trigonal BaMoP2O8 [P-3m1] by PBE → net magnetization 0.17 μB/atom
tetragonal Ba2HgCuO4 [P4/mmm] by optB88-vdW (remark: doubtful: it includes the strain energy of another functional's geometry) → ΔH_f -2.03 eV atom⁻¹
Cd2ZnS2Se [Imm2], -3.6% uniaxial strain along [010] by PBEsol → longest Zn bond length in the first coordination shell 2.453 angstrom, mean transverse strain ε_trans 1.208 %
orthorhombic ZrTiO4 (zirconium titanate) [Pmmm], +2% [001] uniaxial strain by HSE06 → calculated energy gap 3.32 eV [measured: unstrained ZrTiO4 (alloy, Pbcn): band gap 3.65 eV (diffuse reflectance at room temperature)]
cubic Ga4SbAs3 [P-43m] by r2SCAN → crystallographic density D_x 5.359 g cm⁻³, mean nearest-neighbour (NN) spacing 2.493 angstrom, a-axis length 5.787 angstrom, mean bond length between the Ga site and its 4 nearest neighbours 2.507 angstrom
rhombohedral Na2NbBiO6 [R3] by MACE-MPA-0 (machine-learned potential) → Voigt–Reuss–Hill shear modulus 31.70 GPa, Young's modulus E in the Hill approximation 82.13 GPa, elastic stiffness coefficient c11 153.9 GPa, elastic stiffness coefficient c12 74.24 GPa, elastic stiffness coefficient c13 29.50 GPa, elastic stiffness coefficient c33 80.14 GPa
rhombohedral Pb2ZrTiO6 (PZT 50/50) [R3m] by r2SCAN (remark: doubtful: it includes the strain energy of another functional's geometry) → ΔH_f -2.68 eV atom⁻¹
rhombohedral Tl5Cl9 [R-3c], at 6 GPa by HSE06@PBE → calculated energy gap 2.46 eV